First-principles data

DFT-PBEsol gives NaLiAg2In4S8 (C2) (+4.5% biaxial strain in the (001) plane) a unit-cell edge length a of 8.685 Å, a b lattice parameter of 11.68 Å, a cell parameter along the c axis of 7.971 Å, a crystallographic density D_x of 3.950 g/cm³, an average nearest-neighbor distance of 2.509 Å and a shortest In nearest-neighbour distance of 2.477 Å.
DFT-PBEsol predicts that ruthenium cobalt nickel silicide (RuCoNiSi6) (P3m1) (+2% uniaxial strain along [1-100]) has an average transverse strain of -0.697 %.
In experiments on CrN (Fm-3m), the bulk modulus is 257 GPa (powder, 300 K, synchrotron X-ray diffraction in a large-volume press). DFT (LDA) predicts that rock-salt CrN (remark: not the ground state) has a bulk modulus of 347 GPa.
DFT-PBEsol predicts that Se (Pmma) (+1.5% biaxial strain in the (010) plane, other dimensions held) has an average nearest-neighbor distance of 2.647 Å, a shortest Se nearest-neighbour distance of 2.647 Å and a maximum distance from Se to its first-shell neighbors of 3.100 Å.
WC predicts that TaCo2 (Fd-3m) has a net magnetization of 0.00 μ_B/atom.
DFT-PBEsol predicts that ordered Cs0.5Li0.5TaO3 (Pmm2) (remark: doubtful) has a m_e* of 0.61 m0.
Measurements on unstrained SiO2 (P42/mnm) find an optical gap of 8.75 eV (single crystal, 290 K, optical absorption threshold). DFT-PBE gives α-cristobalite SiO2 (+1.5% shear strain between [110] and [001]) a calculated E_g (direct) of 5.609 eV.
DFT-PBEsol gives BaSrTiZrO6 (F-43m) (-2.4% biaxial strain in the (001) plane) a m_e* of 0.56 m0.